Computed values

crystal  space group  case  functional  remark  ω_max(Γ) [cm-1]  measured
intermetallic Ag5Sn  C2, #5  -  DFT-r2SCAN  without LO-TO splitting  157  -
Nb3Mo3Al2C4 (niobium molybdenum aluminum carbide)  P3m1, #156  -  PET-MAD-S 1.6 (machine-learned potential)  without LO-TO splitting  595  -
Nb2TiMo4  R3m  -  SevenNet-l3i5 (machine-learned potential)  without LO-TO splitting  242  -
Heusler MnCo2Ge  -  at 10 GPa  DFT-PBEsol  without LO-TO splitting  299  -
GeSbSe3  R-3  -0.5% uniaxial strain along [1-100]  rVV10  without LO-TO splitting  294  -
MnTeF  P3m1, #156  on the lattice of MnSeF  rVV10  without LO-TO splitting  277  -
ordered InP0.8Sb0.2  I-4m2, #119  -  PET-OMat-S (machine-learned potential)  without LO-TO splitting  300  -
intermetallic W3Ta  Ama2, #40  -  DFT-PBEsol  without LO-TO splitting  250  -
ordered YTe0.5S0.5  R3m, #160  -  PET-MAD-S 1.6 (machine-learned potential)  without LO-TO splitting  291  -
Ni3S (nickel sulfide)  Cmcm, #63  -  DFT-r2SCAN  without LO-TO splitting  431  -
GdIr2Ga2  I4/mmm  -2% uniaxial strain along [001]  PET-OMat-S (machine-learned potential)  without LO-TO splitting  273  -
GeHgS2  P-3m1  -  PET-OMAD-S (machine-learned potential)  without LO-TO splitting  392  -
TiNb5  Cmmm  at 7.5 GPa  DFT-HSE06  without LO-TO splitting  239  -
CuAl2AsS2  I-4m2  on the lattice of CuGa2AsS2  N12  without LO-TO splitting  447  -
SrCr2F6 (strontium chromium fluoride)  P-31m, #162  -  PET-OMat-S (machine-learned potential)  without LO-TO splitting  405  -
Na2SnCd2Te4  C2/m  -  DFT-PBEsol  without LO-TO splitting  163  -
intermetallic CrNi5  Cmmm, #65  -  MACE-MPA-0 (machine-learned potential)  without LO-TO splitting  260  -
CsKAgSb (cesium potassium silver antimonide)  P21/m, #11  -3.6% biaxial strain in the (001) plane, other dimensions held  DFT-PBEsol  without LO-TO splitting  207  -
intermetallic Zn3Al  C2/m, #12  +1% biaxial strain in the (010) plane  DFT-HSE06  without LO-TO splitting  260  -
intermetallic Ba2Y2LiAg3  I4mm, #107  -1.5% uniaxial strain along [001]  DFT-r2SCAN  without LO-TO splitting  296  -
Cu7Si (copper silicide)  Fm-3m, #225  -  DFT-r2SCAN  without LO-TO splitting  286  -
ordered Ga0.5Al0.5S  P-6m2, #187  -  r2SCAN+D3(BJ)  without LO-TO splitting  503  -
BP  P63/mmc, #194  at 2 GPa  PET-OMat-S (machine-learned potential)  without LO-TO splitting  338  BP (zinc blende, F-43m) at ambient pressure: highest zone-centre phonon = 794 cm⁻¹ (300 K, Raman scattering)
In3GaP2Sb2  Cm, #8  at 1 GPa  SG4  without LO-TO splitting  325  -